Simulation summary

Calculations on cubic LiMgAs in F-43m with PBEsol on HSE06 bands + SOC yield a directionally averaged electron mobility at 300 K of 232.9 cm²/(V s) and a hole mobility μh at 300 K (averaged over directions) of 70.03 cm²/(V s).

Calculations on tetragonal MgSnN2 in I-42d (uniaxially strained by -2% along [100]) with PBEsol on HSE06 bands + SOC yield a directionally averaged electron mobility at 300 K of 990.0 cm²/(V s), an electron mobility along the stress direction at 300 K of 998.9 cm²/(V s) and a mean electron mobility transverse to the applied stress at 300 K of 985.6 cm²/(V s).

With PBEsol on HSE06 bands + SOC, we obtain for tetragonal MgZnS2 in P-4m2 (biaxially strained by +1% in the (001) plane) a directionally averaged electron mobility at 300 K of 297.9 cm²/(V s), a mean mobility of electrons parallel to the strained plane at T = 300 K of 301.3 cm²/(V s), an electron mobility perpendicular to the strained plane at 300 K of 291.1 cm²/(V s), a hole mobility μh at 300 K (averaged over directions) of 22.34 cm²/(V s), an average hole drift mobility in the plane of strain at 300 K of 21.11 cm²/(V s) and a hole drift mobility perpendicular to the plane of strain (T = 300 K) of 24.81 cm²/(V s).

Calculations on monoclinic Sc2InGaN4 in C2/m with PBEsol on HSE06 bands + SOC yield a directionally averaged electron mobility at 300 K of 112.2 cm²/(V s) and a hole mobility μh at 300 K (averaged over directions) of 74.62 cm²/(V s).

With PBEsol on HSE06 bands + SOC, we obtain for cassiterite (SnO2) (uniaxially strained by -3% along [001]) a directionally averaged electron mobility at 300 K of 331.7 cm²/(V s), an electron mobility along the stress direction at 300 K of 426.7 cm²/(V s) and a mean electron mobility transverse to the applied stress at 300 K of 284.2 cm²/(V s). Experimentally, unstrained SnO2 (P42/mnm) has an electron mobility of 260 cm²/(V s) (approximate).

Calculations on rhombohedral SiP in R-3m with PBEsol on HSE06 bands + SOC yield a directionally averaged electron mobility at 300 K of 196.9 cm²/(V s), a μe in the basal plane at 300 K of 195.9 cm²/(V s) and a μe along c at 300 K of 198.9 cm²/(V s).

Calculations on tetragonal In2AlP2As in I-4m2 with PBEsol on HSE06 bands + SOC yield a directionally averaged electron mobility at 300 K of 2559 cm²/(V s), a μe in the basal plane at 300 K of 2768 cm²/(V s), a μe along c at 300 K of 2141 cm²/(V s), a hole mobility μh at 300 K (averaged over directions) of 311.3 cm²/(V s), a μh (⊥ c, 300 K) of 351.3 cm²/(V s) and a hole mobility μh along [001] at 300 K of 231.3 cm²/(V s).

With PBEsol on HSE06 bands + SOC, we obtain for cubic Ca2Ge (biaxially strained by +0.75% in the (001) plane) a directionally averaged electron mobility at 300 K of 124.1 cm²/(V s), a mean mobility of electrons parallel to the strained plane at T = 300 K of 121.1 cm²/(V s) and an electron mobility perpendicular to the strained plane at 300 K of 130.1 cm²/(V s).

Calculations on MgCdZn2O4 in I-4m2 (+1% biaxial strain in the (001) plane) with PBEsol on HSE06 bands + SOC yield a directionally averaged electron mobility at 300 K of 166.9 cm²/(V s), a mean mobility of electrons parallel to the strained plane at T = 300 K of 169.7 cm²/(V s) and an electron mobility perpendicular to the strained plane at 300 K of 161.3 cm²/(V s).

With PBEsol on HSE06 bands + SOC, we obtain for MgO in F-43m a directionally averaged electron mobility at 300 K of 186.3 cm²/(V s). Experiment gives MgO (Fm-3m) an electron mobility of 10 cm²/(V s).

Calculations on Cd2STe in P-4m2 (+3.6% uniaxial strain along [100]) with PBEsol on HSE06 bands + SOC (remark: doubtful) yield a directionally averaged electron mobility at 300 K of 639.5 cm²/(V s), an electron mobility along the stress direction at 300 K of 636.1 cm²/(V s), a mean electron mobility transverse to the applied stress at 300 K of 641.2 cm²/(V s), a hole mobility μh at 300 K (averaged over directions) of 77.31 cm²/(V s), a μp (∥ stress, 300 K) of 47.25 cm²/(V s) and an average hole mobility perpendicular to the stress at 300 K of 92.34 cm²/(V s).

Calculations on hexagonal BN in P-6m2 with PBEsol on HSE06 bands + SOC yield a directionally averaged electron mobility at 300 K of 34.54 cm²/(V s), a μe in the basal plane at 300 K of 49.65 cm²/(V s), a μe along c at 300 K of 4.337 cm²/(V s), a hole mobility μh at 300 K (averaged over directions) of 95.15 cm²/(V s), a μh (⊥ c, 300 K) of 138.1 cm²/(V s) and a hole mobility μh along [001] at 300 K of 9.318 cm²/(V s). Measurements on BN (cubic, F-43m) find an electron mobility of 200 cm²/(V s) (300 K), a hole mobility of 500 cm²/(V s) (5e+18 carriers per cm³, Hall mobility, p-type), a hole mobility of 500 cm²/(V s) (300 K, p-type, acceptor concentration 5e18 cm-3) and a hole mobility of 500 cm²/(V s) (300 K).

Calculations on trigonal ScGaAl2N4 in P3m1 (uniaxially strained by -1% along [0001]) with PBEsol on HSE06 bands + SOC yield a directionally averaged electron mobility at 300 K of 44.98 cm²/(V s), an electron mobility along the stress direction at 300 K of 0.165 cm²/(V s), a mean electron mobility transverse to the applied stress at 300 K of 67.38 cm²/(V s), a hole mobility μh at 300 K (averaged over directions) of 19.61 cm²/(V s), a μp (∥ stress, 300 K) of 0.081 cm²/(V s) and an average hole mobility perpendicular to the stress at 300 K of 29.38 cm²/(V s).

With PBEsol on HSE06 bands + SOC, we obtain for wurtzite BP (biaxially strained by +0.5% in the (10-10) plane) (remark: doubtful) a directionally averaged electron mobility at 300 K of 3527 cm²/(V s), a mean mobility of electrons parallel to the strained plane at T = 300 K of 3879 cm²/(V s), an electron mobility perpendicular to the strained plane at 300 K of 2824 cm²/(V s), a hole mobility μh at 300 K (averaged over directions) of 2633 cm²/(V s), an average hole drift mobility in the plane of strain at 300 K of 1929 cm²/(V s) and a hole drift mobility perpendicular to the plane of strain (T = 300 K) of 4042 cm²/(V s). As measured, unstrained BP (F-43m) has an electron mobility of 40 cm²/(V s) (300 K). As measured, unstrained BP (sphalerite, low-temperature, F-43m) has a hole mobility of 70 cm²/(V s) (298 K).

Calculations on ScInN2 in P4/nmm with PBEsol on HSE06 bands + SOC (remark: doubtful) yield a directionally averaged electron mobility at 300 K of 228.9 cm²/(V s), a μe in the basal plane at 300 K of 343.3 cm²/(V s), a hole mobility μh at 300 K (averaged over directions) of 107.7 cm²/(V s) and a μh (⊥ c, 300 K) of 160.1 cm²/(V s).

With PBEsol on HSE06 bands + SOC, we obtain for tetragonal MgZnSe2 in P-4m2 (biaxially strained by +1.5% in the (001) plane) a directionally averaged electron mobility at 300 K of 422.9 cm²/(V s), a mean mobility of electrons parallel to the strained plane at T = 300 K of 425.1 cm²/(V s), an electron mobility perpendicular to the strained plane at 300 K of 418.3 cm²/(V s), a hole mobility μh at 300 K (averaged over directions) of 34.96 cm²/(V s), an average hole drift mobility in the plane of strain at 300 K of 30.38 cm²/(V s) and a hole drift mobility perpendicular to the plane of strain (T = 300 K) of 44.12 cm²/(V s).

Calculations on Ca2SeTe in P-6m2 with PBEsol on HSE06 bands + SOC yield a directionally averaged electron mobility at 300 K of 35.59 cm²/(V s), a μe in the basal plane at 300 K of 29.11 cm²/(V s), a μe along c at 300 K of 48.56 cm²/(V s), a hole mobility μh at 300 K (averaged over directions) of 42.38 cm²/(V s), a μh (⊥ c, 300 K) of 28.12 cm²/(V s) and a hole mobility μh along [001] at 300 K of 70.91 cm²/(V s).

Calculations on rhombohedral CdAlSbS in R3m with PBEsol on HSE06 bands + SOC (remark: doubtful) yield a directionally averaged electron mobility at 300 K of 624.5 cm²/(V s), a μe in the basal plane at 300 K of 556.8 cm²/(V s), a μe along c at 300 K of 760.0 cm²/(V s), a hole mobility μh at 300 K (averaged over directions) of 233.1 cm²/(V s), a μh (⊥ c, 300 K) of 327.6 cm²/(V s) and a hole mobility μh along [001] at 300 K of 44.15 cm²/(V s).

With PBEsol on HSE06 bands + SOC, we obtain for cubic AlN in Fm-3m (+3.6% shear, axes [110] and [001]) a directionally averaged electron mobility at 300 K of 560.8 cm²/(V s) and a hole mobility μh at 300 K (averaged over directions) of 183.2 cm²/(V s). In experiments on unstrained AlN (P63mc), the electron mobility is 426 cm²/(V s). In experiments on unstrained AlN (wurtzite, P63mc), the hole mobility is 14 cm²/(V s) (highest value).

Calculations on tetragonal Ge2Si in I41/amd (biaxially strained by +1% in the (110) plane) with PBEsol on HSE06 bands + SOC (remark: doubtful) yield a directionally averaged electron mobility at 300 K of 2011 cm²/(V s), a mean mobility of electrons parallel to the strained plane at T = 300 K of 2768 cm²/(V s), an electron mobility perpendicular to the strained plane at 300 K of 497.9 cm²/(V s) and a hole drift mobility perpendicular to the plane of strain (T = 300 K) of 9986 cm²/(V s).

With PBEsol on HSE06 bands + SOC, we obtain for rhombohedral InS in R-3m (biaxially strained by -3% in the (0001) plane) (remark: doubtful) a directionally averaged electron mobility at 300 K of 398.5 cm²/(V s), a mean mobility of electrons parallel to the strained plane at T = 300 K of 349.5 cm²/(V s), an electron mobility perpendicular to the strained plane at 300 K of 496.5 cm²/(V s), a hole mobility μh at 300 K (averaged over directions) of 45.16 cm²/(V s), an average hole drift mobility in the plane of strain at 300 K of 9.301 cm²/(V s) and a hole drift mobility perpendicular to the plane of strain (T = 300 K) of 116.9 cm²/(V s). When unstrained InS (Pnnm) is measured, the electron mobility is 50 cm²/(V s) (single crystal, 295 K, Hall mobility, Hall effect).

Calculations on trigonal Sc2InN3 in P-3m1 with PBEsol on HSE06 bands + SOC yield a directionally averaged electron mobility at 300 K of 202.1 cm²/(V s), a μe in the basal plane at 300 K of 213.2 cm²/(V s), a μe along c at 300 K of 180.0 cm²/(V s), a mean mobility of electrons parallel to the strained plane at T = 300 K of 213.2 cm²/(V s), an electron mobility perpendicular to the strained plane at 300 K of 180.0 cm²/(V s) and a hole mobility μh at 300 K (averaged over directions) of 220.5 cm²/(V s).

Calculations on YScAlN3 in P3m1 with PBEsol on HSE06 bands + SOC yield a directionally averaged electron mobility at 300 K of 531.9 cm²/(V s), a μe in the basal plane at 300 K of 538.6 cm²/(V s), a μe along c at 300 K of 518.3 cm²/(V s), an electron mobility along the stress direction at 300 K of 538.6 cm²/(V s), a mean electron mobility transverse to the applied stress at 300 K of 528.5 cm²/(V s) and a hole mobility μh at 300 K (averaged over directions) of 343.2 cm²/(V s).

Calculations on orthorhombic Sc2Se2Te in Immm (at p = 2 GPa) with PBEsol on HSE06 bands + SOC yield a directionally averaged electron mobility at 300 K of 63.67 cm²/(V s) and a hole mobility μh at 300 K (averaged over directions) of 253.6 cm²/(V s).